Computed values

[r2SCAN] rhombohedral Sn8S3Se4Te [R3m] (remark: without LO-TO splitting): ω_max(Γ) = 219 cm-1
[MS2] tetragonal SrMg2H6 [P4/mmm]: mean atomic volume = 12.7 A^3/atom
[LMBJ] tetragonal ordered Sc0.5Al0.5N [P4/mmm], 8 GPa: theoretical band gap = 1.67 eV
[MS0] InScCu2O2Te2 [P4mm], at 5 GPa: mean atomic volume = 16.5 A^3/atom
[LDA] trigonal CsScCdI6 [P312]: formation enthalpy = -1.39 eV/atom
[PBEsol] LaCaNi4In2 [P-6m2]: N(E) within ~0.2 eV of E_F = 0.647 states/eV per atom, VRH shear modulus G = 28.81 GPa, aggregate Young's modulus Y (VRH) = 74.99 GPa, elastic stiffness constant C11 = 145.8 GPa, elastic stiffness constant C12 = 82.35 GPa, elastic stiffness constant C13 = 26.72 GPa
[r2SCAN+D3(BJ)] orthorhombic CuSiSO2 [Pmc2_1], 1 GPa: N(E) within ~0.2 eV of E_F = 0.297 states/eV per atom, spin polarisation of the electronic states near the Fermi level = -72.92 %
[r2SCAN] hexagonal Zn3SeTe2 [P6_3mc]: mean atomic volume = 26.6 A^3/atom
[PBEsol] cubic AlNbO4 [F-43m] (remark: doubtful): directional harmonic mean hole mass ⟨1/m_h*⟩⁻¹ = 2.344 mₑ
[HSE06] hexagonal LaCuO2 [P6_3/mmc]: theoretical minimum direct band gap = 3.981 eV
[LDA] trigonal BeS [P-3m1], fixed BeSe cell: theoretical band gap = 3.46 eV [measured: unstrained BeS (F-43m): band gap = 5.5 eV]
[r2SCAN+rVV10] HgCN2 [P21/c]: mean atomic volume = 15.0 A^3/atom [measured: volume = 15.25 Å³/atom (diffraction)]
[HISS] Ga4SiO8 [C2/m], +4.5% biaxial strain in the (001) plane, other dimensions held: theoretical band gap = 4.88 eV
[rVV10] tetragonal Ta3Te2 [I4/mmm]: N(E) within ~0.4 eV of E_F = 0.577 states/eV per atom
[WC] Ag2ZnSnS4 [I-42m]: minimum optical phonon frequency ω_min at the Γ point (imaginary modes negative) = 32.70 cm-1
[HSE06] Pb2Cd2S3Te [Cm], +0.8% uniaxial strain along [010]: maximum first-shell Te–neighbour separation r_max = 3.452 Å, mean ε_trans = -0.295 %
[r2SCAN] rhombohedral ScTaP2 [R-3m], fixed ScZrP2 cell: in-plane ρλ product = 14.72 10⁻¹⁶ Ω m², ρ_0λ along c = 24.08 10⁻¹⁶ Ω m²
[HSE06] Ba6Se3TeS2 [C2/m]: formation enthalpy = -2.24 eV/atom
[HSE06] tetragonal Cu3AgCl4 [I-42m], ε_biax = +1.6% in the (001) plane: lattice strain perpendicular to the (001) planes = -2.656 %
[PBEsol] trigonal Pb2CdSTe2 [P-3m1]: bulk modulus B_0 = 54 GPa
[SOGGA] AgCu2Sn [Amm2]: formation enthalpy = -0.01 eV/atom
[r2SCAN] rhombohedral ordered Mg0.4Cd0.6S [R-3m], ε_biax = +1% in the (10-10) plane (remark: without LO-TO splitting): ω_max(Γ) = 361 cm-1
[rev-vdW-DF2] TiTaGe [I4/mmm]: formation enthalpy = -0.42 eV/atom
[TM] orthorhombic ZrGe [Cmcm]: mean atomic volume = 18.4 A^3/atom